Calculated properties

With PBEsol+SOC, we obtain for CsNaLiNiO2 (space group I-4m2, #119) a calculated band-gap energy of 0.0 eV. Calculations on Na2Ba2UO2S4 (space group P-1, #2) (biaxially strained by +1.5% in the (001) plane) with DFT (r2SCAN) yield a lowest Γ-point phonon frequency excluding acoustic modes (imaginary reported as negative) of 75.13 cm-1, an ε∞ (isotropic average) of 4.645 and a long-wavelength refractive index n∞ averaged over polarisation directions of 2.155. Calculations on BaMg2GaO4F (space group I4/mcm, #140) with DFT (PBEsol) yield a formation energy of -2.6 eV atom⁻¹. Calculations on CS14 (space group R-3m, #166) (pressure: 3 GPa) with HSE06+D3(BJ) (remark: doubtful) yield a conduction-band effective mass of 1.26 m_0. Calculations on Ag3TaS3Te (space group R3m, #160) with DFT (PBEsol) (remark: doubtful) yield a conduction-band effective mass of 0.65 m_0. Calculations on Zr2TiS3Se3 (space group R3) (-1% uniaxial strain along [11-20]) with PET-MAD-S 1.6+D3(BJ) (machine-learned potential) yield an average volume per atom of 23 Å^3/atom. Calculations on C10H8N2S2 (space group P21/c, #14) with r2SCAN+D3(BJ) yield an average volume per atom of 11 Å^3/atom. In experiments on C10H8N2S2 (P21/c), the volume is 10.94 Å³/atom (153 K, diffraction). With hybrid DFT (HSE06), we obtain for white tin (tin) (uniaxial strain ∥ [001]: +2.4%) a calculated band-gap energy of 0.0 eV. Experiment gives unstrained Sn (I41/amd) a band gap of 0 eV (a metal, no gap). Calculations on Sc3Zn4 (space group I4/mmm, #139) with DFT (r2SCAN) yield a stiffness matrix element C33 of 132.5 GPa, a stiffness matrix element C44 of 70.06 GPa, an isotropic Poisson ratio (VRH) of 0.234, a longitudinal sound velocity vl (polycrystalline) of 5.265 km/s, an isotropic aggregate VS of 3.103 km/s and a θD from the mean sound velocity of 391.4 K. With r2SCAN+rVV10, we obtain for V2MoTiN4 (space group P-6m2, #187) a calculated band-gap energy of 0.0 eV. Calculations on NbRuIrCu (space group Pmmm, #47) with revTPSS yield a formation energy of -0.2 eV atom⁻¹. With DFT-LDA, we obtain for Na3ClI2 (space group Imm2, #44) a calculated band-gap energy of 3.3 eV.